{"compound": "YReMn11", "space_group": "Imm2, #44", "method": "DFT (PBE)", "unit-cell edge length a [Å]": 4.617, "length of lattice vector b [Å]": 8.408, "lattice parameter c [Å]": 8.518}
{"compound": "CoNi3Ge2Si2", "space_group": "Pm, #6", "system": "biaxially strained by +1% in the (001) plane", "method": "DFT (PBEsol)", "unit-cell edge length a [Å]": 5.345, "length of lattice vector b [Å]": 3.291, "lattice parameter c [Å]": 5.667, "density [g/cm3]": 7.271, "avg. NN distance r_NN [Å]": 2.294, "shortest Ge–neighbor distance in the first coordination shell [Å]": 2.324}
{"compound": "ordered HfS0.25Se1.75", "space_group": "Cm, #8", "system": "biaxially strained by +1.2% in the (100) plane", "method": "PBE+D3(BJ)", "unit-cell edge length a [Å]": 24.88, "length of lattice vector b [Å]": 3.751, "lattice parameter c [Å]": 6.479, "density [g/cm3]": 7.386, "avg. NN distance r_NN [Å]": 2.644, "shortest Se–neighbor distance in the first coordination shell [Å]": 2.672}
{"compound": "V11FeB8", "space_group": "P2/m, #10", "method": "DFT (PBE)", "unit-cell edge length a [Å]": 5.698, "length of lattice vector b [Å]": 3.019, "lattice parameter c [Å]": 11.38, "β (conventional cell) [degrees]": 90.00}
{"compound": "Ta2GeTe", "space_group": "Imm2, #44", "system": "biaxially strained by +3% in the (010) plane", "method": "DFT (PBEsol)", "unit-cell edge length a [Å]": 3.632, "length of lattice vector b [Å]": 3.511, "lattice parameter c [Å]": 12.27, "density [g/cm3]": 11.93, "avg. NN distance r_NN [Å]": 2.669, "shortest Ge–neighbor distance in the first coordination shell [Å]": 2.612}
{"compound": "Fe2ScIn3S8", "space_group": "R-3m, #166", "system": "biaxially strained by +0.75% in the (0001) plane", "method": "DFT (PBE)", "unit-cell edge length a [Å]": 7.608, "lattice parameter c [Å]": 18.14, "density [g/cm3]": 4.152, "avg. NN distance r_NN [Å]": 2.423, "shortest S–neighbor distance in the first coordination shell [Å]": 2.326, "longest S–neighbour distance in the first coordination sphere [Å]": 2.671}
{"compound": "ordered VW0.5Mo0.5Te4", "space_group": "P3m1, #156", "system": "biaxially strained by -1% in the (0001) plane", "method": "rev-vdW-DF2", "unit-cell edge length a [Å]": 3.523, "lattice parameter c [Å]": 27.82, "density [g/cm3]": 7.789, "avg. NN distance r_NN [Å]": 2.711, "shortest W–neighbor distance in the first coordination shell [Å]": 2.734, "longest W–neighbour distance in the first coordination sphere [Å]": 2.735}
{"compound": "Mn5Fe5Si2C2", "space_group": "Cmcm, #63", "method": "DFT (PBE)", "unit-cell edge length a [Å]": 9.952, "length of lattice vector b [Å]": 7.856, "lattice parameter c [Å]": 7.380}
{"compound": "SnGe4SeTe4", "space_group": "R3m", "system": "-0.75% uniaxial strain along [0001]", "method": "DFT (PBEsol)", "unit-cell edge length a [Å]": 4.178, "lattice parameter c [Å]": 51.99, "density [g/cm3]": 6.331, "avg. NN distance r_NN [Å]": 2.840, "shortest Te–neighbor distance in the first coordination shell [Å]": 2.839, "longest Te–neighbour distance in the first coordination sphere [Å]": 3.106}
{"compound": "Ruddlesden–Popper Sr3Ir2O7", "space_group": "Ccce, #68", "system": "+2% uniaxial strain parallel to [100]", "method": "DFT (r2SCAN)", "unit-cell edge length a [Å]": 5.612, "length of lattice vector b [Å]": 20.88, "lattice parameter c [Å]": 5.447, "density [g/cm3]": 7.902, "avg. NN distance r_NN [Å]": 2.121, "shortest O–neighbor distance in the first coordination shell [Å]": 2.006, "measured": "Sr3Ir2O7 (orthorhombic Ruddlesden-Popper n=2, Bbeb, Ccce): a = 5.511, b = 5.512, c = 20.883 Å (single crystal, 295 K, Bbeb setting, synchrotron single-crystal x-ray diffraction, on the paper's own axes)"}
{"compound": "Ge2BiSbTe5", "space_group": "R3m, #160", "method": "rev-vdW-DF2", "unit-cell edge length a [Å]": 4.262, "lattice parameter c [Å]": 53.66, "density [g/cm3]": 6.574, "avg. NN distance r_NN [Å]": 2.975}
{"compound": "cubic CsPbCl3", "space_group": "Pm-3m", "system": "-1.6% biaxial strain in the (111) plane", "method": "DFT (PBEsol)", "unit-cell edge length a [Å]": 5.597, "density [g/cm3]": 4.233, "avg. NN distance r_NN [Å]": 3.020, "shortest Cl–neighbor distance in the first coordination shell [Å]": 2.798, "longest Cl–neighbour distance in the first coordination sphere [Å]": 2.798, "strain along the (111) plane normal [%]": 2.276, "measured": "unstrained CsPbCl3 (cubic perovskite, Pm-3m): density 4.168 g/cm³ (323 K, X-ray); unstrained CsPbCl3 (perovskite, Pm-3m): a = 5.605 Å (high-temperature form, above 47 C)"}